Calculated properties

When AgAl [P6/mmm] (on the lattice of AgIn) is calculated with WC (remark: doubtful), the electronic density of states near the Fermi level (within about 0.2 eV) is 0.395 states/eV per atom.
We ran GGA-PBEsol on Co5Al [Amm2] (no spin) (remark: doubtful) and found that its energy relative to the ferromagnetically initialized state is 156.0 meV per Co atom.
We ran r²SCAN+rVV10 on Ge2H7NS [Cc] and found that its cell volume per atom is 13 A^3/atom.
When Mg2S2Se3Zn3 [Imm2] is calculated with r²SCAN, the shear modulus (VRH average) is 25.17 GPa, the Hill Young's modulus EH is 66.61 GPa, the νH is 0.323, the polycrystalline longitudinal sound velocity is 4.914 km s⁻¹ and the transverse wave speed cT in a polycrystalline solid is 2.512 km s⁻¹.
We ran SCAN+rVV10 on Br2FLa [R3m] and found that its electron effective mass m* is 1.79 mₑ.
In experiments on CoFe0.5Al0.5 (Pm-3m), the ordered moment is 2.68 μB (film, 10 nm, for Fe, 300 K, XMCD sum rules). When AlCo2Fe [P4/mmm] (on the lattice of FeCo2Sn) is calculated with GGA-PBEsol, the electronic density of states near the Fermi level (within about 0.2 eV) is 0.444 states/eV per atom, the average band velocity magnitude at EF is 3.354 10⁵ m/s, the spin polarisation in the vicinity of the Fermi level is -2.14 %, the largest atomic spin magnetic moment is 2.834 μB, the MAE (positive for easy axis) is -0.036 meV per atom and the magnetocrystalline anisotropy energy density (positive for an easy axis) is -0.447 MJ/m³.
We ran r²SCAN on BeGeNa2O4 [I-4] and found that its Debye temperature (elastic) is 534.4 K.
When Ga5BP4Sb2 [Pmm2] is calculated with PET-OMat-S (machine-learned potential), the bulk modulus is 65 GPa.
We ran r²SCAN+rVV10 on O2Sc [C2/m] and found that its ΔHf is -3.2 eV atom⁻¹.
When Ge2IrLaMg [I-4m2] (+1.2% uniaxial strain along [001]) is calculated with GGA-PBEsol, the electronic density of states near the Fermi level (within about 0.2 eV) is 0.464 states/eV per atom, the E_strain is 1.136 meV per atom and the uniaxial stress (tension positive) is 1.654 GPa.
When Na2ZrF6 [P-31m] is calculated with LDA+U (remark: doubtful), the hole effective mass mh* harmonically averaged over directions is 8.267 mₑ.
When an atomically thin sheet of Ga4S2SeTe is calculated with GGA-PBEsol, the hole effective mass mh* harmonically averaged over directions is 0.214 mₑ.
We ran optB86b-vdW on Ge2SeSnTe2 [Cm] and found that its calculated band gap is 0.3 eV.
When Ta8W [I4/mmm] (+3.6% shear strain between [100] and [001]) is calculated with PET-MAD-S 1.6 (machine-learned potential), the E_strain is 3.832 meV per atom and the shear stress τ is 1.922 GPa.
When AlAuMg2Te4 [I-42m] (on the lattice of Mg2AgAlTe4) is calculated with MACE-MPA-0 (machine-learned potential), the shear modulus (VRH average) is 11.94 GPa, the Hill Young's modulus EH is 32.50 GPa, the elastic stiffness constant C11 is 49.43 GPa, the elastic stiffness constant C12 is 31.62 GPa, the elastic stiffness constant C13 is 34.98 GPa and the elastic stiffness constant C33 is 49.42 GPa.
When Al3InLa4 [C2/m] is calculated with rev-vdW-DF2, the cell volume per atom is 28 A^3/atom.
When Si5Sn3Y4 [C2] is calculated with optPBE-vdW, the electronic density of states near the Fermi level (within about 0.4 eV) is 0.427 states/eV per atom.
We ran PET-OMat-S (machine-learned potential) on CuSn4 [P3121] and found that its elastic stiffness constant C44 is 12.10 GPa, its νH is 0.376, its polycrystalline longitudinal sound velocity is 2.956 km s⁻¹, its transverse wave speed cT in a polycrystalline solid is 1.318 km s⁻¹ and its Debye temperature (elastic) is 151.3 K.
We ran MACE-MPA-0 (machine-learned potential) on AgAlCuMn [F-43m] (+2% biaxial strain in the (001) plane) and found that its E_strain is 2.008 meV per atom and its ⟨σ∥⟩ (tension positive) is 1.216 GPa.
We ran r²SCAN+rVV10 on HfNbSe2Te2 [C2/m] (+1% biaxial strain in the (100) plane) and found that its cell volume per atom is 27 A^3/atom.
When Ag2AuNi [P4/mmm] (at 1.5 GPa) is calculated with HISS+SOC, the calculated band gap is 0.0 eV.
When CaAuZn [Pnma] is calculated with r²SCAN, the a-axis length is 7.181 angstrom, the length of lattice vector b is 4.524 angstrom, the lattice constant c is 7.788 angstrom, the volumetric mass density is 7.940 g cm⁻³ and the mean nearest-neighbour distance is 2.792 angstrom.
We ran LDA on BiF6In [R-3] (remark: without LO-TO splitting) and found that its highest phonon wavenumber at q = 0 (without LO–TO splitting) is 540 cm-1.
When CrTa3Zr2 [R-3m] is calculated with HSE, the calculated band gap is 0.0 eV.
When AlB2-type BaGa2 [P6/mmm] is calculated with GGA-PBEsol (remark: doubtful), the average band velocity magnitude at EF is 2.971 10⁵ m/s.
When IrNi5 [P-62m] (+1.5% biaxial strain in the (0001) plane) is calculated with GGA-PBEsol, the cell volume per atom is 11 A^3/atom.
We ran GGA-PBEsol on CuMnSb2Y [I-4m2] (remark: not the ground state) and found that its electronic density of states near the Fermi level (within about 0.2 eV) is 0.738 states/eV per atom, its spin polarisation in the vicinity of the Fermi level is -48.59 %, its largest atomic spin magnetic moment is 3.250 μB, its MAE (positive for easy axis) is -0.173 meV per atom, its magnetocrystalline anisotropy energy density (positive for an easy axis) is -1.341 MJ/m³ and its orbital magnetic moment of the most magnetic element is 0.038 μB.
We ran GGA-PBEsol on As4AuFe [P2/m] and found that its volumetric mass density is 8.722 g cm⁻³, its mean nearest-neighbour distance is 2.342 angstrom, its a-axis length is 4.941 angstrom, its length of lattice vector b is 3.560 angstrom, its lattice constant c is 5.980 angstrom and its conventional-cell β is 90.05 degrees.
We ran r²SCANh on Sr4MgZnSb4 [Cm] (+1.5% biaxial strain in the (001) plane) and found that its calculated band gap is 1.3 eV.
We ran TM on GePtSiTi [P4mm] and found that its electronic density of states near the Fermi level (within about 0.2 eV) is 0.693 states/eV per atom and its average band velocity magnitude at EF is 4.097 10⁵ m/s.
We ran BEEF-vdW on CoHfInPd [P42/mmc] (remark: doubtful: it includes the strain energy of another functional's geometry) and found that its energy relative to the ordered F-43m structure is -14.32 meV per atom.
In experiments on unstrained Nb2O6Sr (P21/c), the band gap is 4.18 eV (powder, UV-vis diffuse reflectance absorption edge). When Nb2O6Sr [P-31m] (-2.4% biaxial strain in the (0001) plane) is calculated with LDA, the calculated band gap is 3.8 eV.